Computed values

HSE06 gives a 2D form of BiVBr6 (+3% uniaxial strain along a shortest lattice vector, other dimensions held) a theoretical band gap of 2.35 eV.
PBE+U predicts that orthorhombic BaBi2V2O9 (Cmc21) has a unit cell dimension a of 22.26 Å, a unit-cell parameter b of 6.183 Å and a lattice constant c of 6.541 Å.
MS2 gives zincblende vanadium mononitride (F-43m) a formation enthalpy of -0.81 eV atom⁻¹. Measurements on VN (Fm-3m) find a formation enthalpy of -52 kcal/mol (298 K).
r2SCAN gives FeVSbO6 (P42nm) a magnetic moment of 0.44 μB per atom.
PET-OMAD-S (machine-learned potential) gives wurtzite indium(III) antimonide (remark: without LO-TO splitting) an ω_max(Γ) of 174 cm⁻¹. Measurements on InSb (F-43m) find a highest zone-centre phonon of 184.8 cm⁻¹.
PBEsol gives RuCo2Ni2Si10 (R3m) (at 4.5 GPa) a (V − V_0)/V_0 of -2.321 %.
PET-MAD-S 1.6 (machine-learned potential) gives MgAgZn2 (Fm-3m) (at 4 GPa) (remark: without LO-TO splitting) an ω_max(Γ) of 272 cm⁻¹.
PBEsol gives HfNb2TiC4 (R3m) a theoretical band gap of 0.00 eV.